Calculated properties

HSE06 run on WMoSe4 (P-6m2) finished: calculated band gap = 1.42 eV; vs measured: Mo0.5W0.5Se2 (monolayer, P63/mmc): optical gap 1.63 eV (monolayer, 12 K, photoluminescence)
HSE06 run on Cs2TiI6 (Fm-3m) finished: calculated band gap = 1.87 eV; vs measured: band gap 1.02 eV
r2SCAN+rVV10 run on Cs₆Pb₅InBr₁₈ (P1̄) finished: calculated band gap = 0.60 eV
r2SCAN run on Cu6As (P63/m) finished: bulk modulus = 145 GPa
PBEsol run on Zr₂Ta₂C₃As (P6₃/mmc) finished: magnetic moment = 0.00 μB/atom
r2SCAN run on (101̄7)-oriented Ca₂Ir₅Ga₂ surface (R3̄m) finished: specific surface energy = 1.68 J/m2
r2SCAN run on LaSc₄O₆ (Cmcm) finished: G-modulus = 94 GPa, Young's modulus E = 239 GPa
r2SCAN run on Ni₇CoOSe₁₅ (P1) finished: maximum local magnetic moment = 1.27 μ_B, spontaneous magnetization = 0.00 T, min(E_non-FM) − EFM = -105 meV per magnetic atom
r2SCAN run on (0 0 1)-oriented BaTm₂O₄ surface (Pnma) (remark: 4f levels left out) finished: ionization potential (IP) = 4.87 eV
r2SCAN run on TlDy₁₅O₂₃(O₂) (P1), (1̄ 3 1) surface finished: specific surface energy = 1.06 J/m2
r2SCAN run on Zr₇WN₈ (Fm3̄m) finished: N(EF) = 0.37 per eV per atom
r2SCAN run on NaCaLa₄Pt₆As₆ (C2) finished: atomic volume = 22.3 Å³ per atom